Simulation summary

Neutral Si on the Sn site (site 3 of 3) in Si3Sn [R3] (24-atom supercell, Si-rich conditions) was studied in LAK (remark: doubtful: it includes the strain energy of another functional's geometry), where its energy of formation equals 0.5 eV.

Substitutional S on the P site in Cl3PSc2 [P4/mmm] (substitution level 1/4) was studied in DFT (PBE), where its lattice constant a equals 5.218 Å, its cell length c equals 5.002 Å, its average of the 4 shortest interatomic distances from the doping site equals 2.666 Å and its lattice volume change on a per-atom basis equals -0.375 %.

Within r2SCAN+rVV10, substitutional I on the Se site (site 2 of 3) in Pt2Se3Te [P3m1] (I doping level: 16.7%) is found to have a DOS near E_F (about ±0.4 eV) of 0.368 states/eV per atom.

A neutral P-on-As antisite (next to 4 In) in In3Al2PAs4 [Cm] (30-atom cell, from the pure elements) was studied in rSCAN (remark: doubtful: it includes the strain energy of another functional's geometry), where its energy of formation equals -0.1 eV.

AlInN6Sc4 [Cmmm] was studied in vdW-DF-cx (remark: doubtful), where its hole effective mass (harmonic mean over directions) equals 0.499 m0.

A sheet of FePS3 was studied in AM05, where its ionisation energy equals 4.8 eV.

The (110) surface of SSeSn [Imma] (film 8.0 angstroms in thickness) was studied in DFT (PBEsol), where its ionisation energy equals 5.8 eV.

Within HSE06 hybrid DFT, neutral interstitial Se in MoS2Se2W [P3m1] (supercell size: 24 atoms) is found to have a calculated largest energy gap near the Fermi level of 0.534 eV and a calculated gap between the highest occupied and lowest unoccupied levels of 0.534 eV. Experimentally, MoS2Se2W (alloy, P63/mmc) has an optical gap of 1.74 eV (nanostructure, UV-Vis absorbance).

The (11-20) surface of ferroelectric LiNbO3 (film 5.2 angstroms in thickness) was studied in DFT (PBE), where its electron affinity equals 2.8 eV. Measurements on LiNbO3 (R3c) find an electron affinity of 1.5 eV.

Within r2SCAN meta-GGA, Al2Mo [Cmmm] is found to have a DOS near E_F (about ±0.4 eV) of 0.607 states/eV per atom.

Neutral Hf on the Zr site in HfO8TiZr2 [Immm] (supercell size: 36 atoms) was studied in DFT (PBE), where its calculated largest energy gap near the Fermi level equals 2.608 eV and its calculated gap between the highest occupied and lowest unoccupied levels equals 2.608 eV.

The (111) surface of diamond-cubic Ge (19.7 Å film with H-terminated surfaces) was studied in PBE+D3, where its ionisation energy equals 4.3 eV.

Within r2SCAN meta-GGA, a neutral vacancy on the N sublattice (site 2 of 2) in δ-MoN [P6_3mc] (supercell size: 32 atoms) is found to have an average outward relaxation of the first-neighbor shell around the defect of 0.010 Å and a max. displacement of host atoms of 0.066 Å.

Within EAM (force field), CoNi5Pt2 [Immm] is found to have a bulk modulus B_0 of 204 GPa.

C3Ta2V [C2/c] was studied in DFT (PBEsol), where its lattice constant a equals 5.324 Å, its b equals 9.264 Å, its cell length c equals 5.334 Å, its crystal density equals 12.01 g/cm3, its mean nearest-neighbour distance equals 2.132 Å and its conventional unit cell angle β equals 109.3 degrees.

Within PET-OMAD-S (machine-learned potential), substitutional Hg on the Li site in LiNZn [F-43m] (substitution level 1/16) is found to have a substitution energy E_sub of 4.8 eV.

Al3AsGaSb3 [Pm] was studied in WC (remark: doubtful: it includes the strain energy of another functional's geometry), where its E_mix (ref. GaAl3Sb4 and GaAl3As4, both Pm) equals 18.47 meV/atom.

Within WC, Ag substituting for Co in PtCoO2 [R-3m] (1 in 7) (remark: doubtful: it includes the strain energy of another functional's geometry) is found to have a substitution energy E_sub of 4.4 eV.

An ultrathin sheet of InSbTe3 [R3m] (N = 2 layers) was studied in PBE+D3(BJ) (remark: doubtful), where its electron work function equals 5.1 eV.

A neutral vacancy on the Bi sublattice in half-Heusler BiLiMg [F-43m] (supercell size: 24 atoms) was studied in AM05 (remark: doubtful), where its total spin magnetic moment of the cell equals 0.103 μB and its largest atomic spin magnetic moment equals 0.003 μB.

Within DFT (PBE), the (010) surface of CuGaSeTe [Cc] (film 8.2 angstroms in thickness) is found to have an ionisation energy of 4.9 eV.

Within PW91, the (11-20) surface of Föppl-structure LiO (film 7.9 angstroms in thickness) is found to have an electron affinity of 2.8 eV.

Within r2SCAN meta-GGA, neutral In on the Ag site in AgInSe2 [P4/nmm] (32-atom supercell, referenced to the pure elements) (remark: doubtful: it includes the strain energy of another functional's geometry) is found to have an energy of formation of -1.1 eV.

Within PET-MAD-S 1.6 (machine-learned potential), substitutional Cd on the In site (next to 4 P) in AsGa2In2P3 [R3m] (substitution level 1/8) is found to have a substitution energy E_sub of 0.7 eV.